With r²SCAN, we obtain for Rb5Na7Lu4F24 (P2_1) an average volume per atom of 15.8 Å³/atom.
Calculations on Cr3NiH4 (P4/mmm) with r²SCAN yield an average volume per atom of 7.8 Å³/atom.
Calculations on ScRhH3 (Pm-3m) with r²SCAN yield an average volume per atom of 8.7 Å³/atom.
With HSE06, we obtain for BaCaSn2O6 (Pmc21) an average volume per atom of 13.3 Å³/atom.
With r²SCAN, we obtain for Li2Pd5Pb (P4/mmm) an average volume per atom of 14.9 Å³/atom.
Calculations on Rb3Ba3SbAs2 (P-62m) with r²SCAN+rVV10 yield an average volume per atom of 39.9 Å³/atom.
Calculations on CsBaI3 (Cmcm) with r²SCAN+rVV10 yield an average volume per atom of 50.6 Å³/atom.
With r²SCAN, we obtain for KTaN2 (I-42d) an average volume per atom of 18.4 Å³/atom.
With r²SCAN+rVV10, we obtain for Mg2RhH6 (Fm-3m) an average volume per atom of 7.8 Å³/atom.
With HSE06, we obtain for ZnGa2SnP4 (Pm) an average volume per atom of 21.6 Å³/atom.
With r²SCAN, we obtain for K3AgTi2O6 (Amm2) an average volume per atom of 15.2 Å³/atom.
With r²SCAN, we obtain for claudetite II (As2O3) (P21/c) an average volume per atom of 16.3 Å³/atom. Experiment gives it a volume of 16.34 Å³/atom (298 K, diffraction).
Calculations on NaThRuH6 (F-43m) with GGA-PBEsol yield an average volume per atom of 9.9 Å³/atom.
With r²SCAN, we obtain for MoGaGe2 (P4_2/mnm) an average volume per atom of 18.9 Å³/atom.
Calculations on Ca3LaBi3 (R3c) with r²SCAN+rVV10 yield an average volume per atom of 32.5 Å³/atom.
With r²SCAN+rVV10, we obtain for NaLiZnTe2 (I-4m2) an average volume per atom of 26.1 Å³/atom.